Calculated properties

Compound; Space group; System; Theory; Remark; Result; measured
ordered PbS0.25Se0.25Te0.5; Imma; +4.5% [010]/[001] shear strain; PBEsol0; -; calculated band-gap energy 1.25 eV; -
Ga5In2P7; R3m; -; LAK; -; calculated band-gap energy 1.69 eV; -
AgI4Li3; Amm2; -; r2SCAN; -; calculated minimum direct energy gap 3.353 eV; -
CsCl-type CoSi; Pm-3m; -4.5% biaxial strain parallel to (001); GW (G0W0 from PBEsol); -; "electronic DOS in a window of about ±0.2 eV centered on the Fermi energy 0.636 states/eV per atom; spin polarization near EF 27.71 %"; -
C4FeHgN4S4; I-4; -; HSE06; -; maximum spin magnetic moment on a single atom 3.604 μ_B; -
GeS4Sc2; C2/m; -; PBEsol; -; atomic volume 20.9 Å³ per atom; -
ordered Hg0.2Zn0.8Te; R3m; uniaxial [0001] strain of -1%; Stillinger-Weber (force field); -; "E_strain 0.509 meV atom⁻¹; uniaxial tensile stress (negative in compression) -0.555 GPa"; -
CMn6N2; P-31m; under 5 GPa; PBEsol; -; "electronic DOS in a window of about ±0.2 eV centered on the Fermi energy 0.851 states/eV per atom; spin polarization near EF 12.43 %; maximum spin magnetic moment on a single atom 1.753 μ_B; MAE per atom (> 0 for easy axis) 0.051 meV atom⁻¹; magnetocrystalline anisotropy energy per unit volume (positive values favor an easy axis) 0.885 MJ/m³; orbital part of the moment on the most strongly magnetic element 0.010 μ_B"; -
Ti2MoRh; Fm-3m; -; optB86b-vdW; -; electronic DOS in a window of about ±0.4 eV centered on the Fermi energy 0.818 states/eV per atom; -
C16H2Br2F10N4; P-1; at 2 GPa; HSE06+D3; doubtful; electron effective mass 8.95 m₀; -
AuCuPtSc; Pmmm; +1.5% biaxial strain parallel to (001); r2SCAN; -; "electronic DOS in a window of about ±0.2 eV centered on the Fermi energy 0.605 states/eV per atom; average Fermi velocity 4.245 10⁵ m/s; E_strain 2.414 meV atom⁻¹; mean in-plane stress (negative in compression) 2.066 GPa"; -
C2F6O6S2Zn; R-3; -; r2SCAN+D3(BJ); -; "lattice constant a 4.875 Å; c lattice constant 30.68 Å; volumetric mass density 2.868 g/cm^3; ⟨dNN⟩ 1.434 Å"; a = 4.979, c = 31.317 Å (synchrotron X-ray powder diffraction)